Simulation summary

BaSrBi4O8 (Cm); MACE-MPA-0+D3(BJ) (machine-learned potential); volume: 19 Å³/atom
CaBi₂S₄ (R3̄m, No. 166); r2SCAN+D3(BJ); volume: 25 Å³/atom
CuAu5Ag2In6Sn2 (Fmm2); PET-MAD-S 1.6 (machine-learned potential); volume: 21 Å³/atom
YPd5Al2 (I4/mmm); r2SCAN; volume: 16 Å³/atom
Ba₃Hf₃As₅P (Cm, No. 8); HSE06; volume: 26 Å³/atom
D019 Fe3Ge (P63/mmc); PET-OMat-S (machine-learned potential); volume: 12 Å³/atom [measured: volume 12.21 Å³/atom (diffraction)]
Zr₄Pt₂Pd₂Al₃Ga (Imm2, No. 44); PBEsol; volume: 17 Å³/atom
Co₂Ru₄Ge₂Si (Amm2, No. 38); HSE06 (remark: doubtful: the cell isn't fully relaxed); volume: 13 Å³/atom
Ga3SiSn4Bi4 (Cm); r2SCAN; volume: 27 Å³/atom
SiO₂ (R32, No. 155); r2SCAN; volume: 16 Å³/atom [measured: SiO2 (P3221): volume 12.55 Å³/atom (diffraction)]
In2AlP2As (P1); HSE06; volume: 25 Å³/atom
NiAgCu₅ (I4mm, No. 107); EAM (force field); volume: 13 Å³/atom
Co₅Sb₄ (I4/m, No. 87); SevenNet-l3i5 (machine-learned potential); volume: 17 Å³/atom
Ti₃Nb₃Ta₂C₆ (Pm, No. 6); r2SCAN; volume: 12 Å³/atom
ZrV₂N (P4/nmm, No. 129); SG4; volume: 13 Å³/atom
ZrI₂Br (Amm2, No. 38); rev-vdW-DF2; volume: 36 Å³/atom
Au₈CuGe₂ (C2/m, No. 12); r2SCAN; volume: 18 Å³/atom
Ru₅Ni₃ (P3m1, No. 156); SevenNet-l3i5 (machine-learned potential); volume: 13 Å³/atom
Sr₄PbTe₅ (I4/mmm, No. 139); PET-MAD-S 1.6 (machine-learned potential); volume: 37 Å³/atom
IrCo₈ (I4/mmm, No. 139); MACE-MPA-0 (machine-learned potential); volume: 11 Å³/atom
Ba₂ZrTaO₆ (Fm3̄m, No. 225); MACE-MPA-0 (machine-learned potential); volume: 15 Å³/atom
CaGe₃ (I4/mmm, No. 139); PET-MAD-S 1.6 (machine-learned potential); volume: 21 Å³/atom
Mn₂MoWPt₂Ni₂ (Fmmm, No. 69); PET-OMat-S (machine-learned potential); volume: 13 Å³/atom
TaNbRu (Fmm2, No. 42); PBEsol; volume: 16 Å³/atom
Y5Sc4Rh4 (I4/m); PET-OMat-S (machine-learned potential); volume: 23 Å³/atom
CaAu₂AgAl₂ (P3̄m1, No. 164); PBEsol; volume: 19 Å³/atom
Tl2ZnF4 (I4/mmm); HSE06; volume: 18 Å³/atom
ZrWN₂ (P6̄, No. 174); PET-MAD-S 1.6 (machine-learned potential); volume: 12 Å³/atom
MgZnPt₃Si (R3m, No. 160); PBEsol; volume: 16 Å³/atom
ScVO₄ (P2/c, No. 13); PET-OMat-S (machine-learned potential); volume: 11 Å³/atom [measured: ScVO4 (I41/amd): volume 11.79 Å³/atom (296 K, diffraction)]
Y₂Ir₆AlB₃ (P6̄m2, No. 187); PBEsol; volume: 14 Å³/atom
Ta₃Mo (I4/mmm, No. 139); r2SCAN+SOC; volume: 17 Å³/atom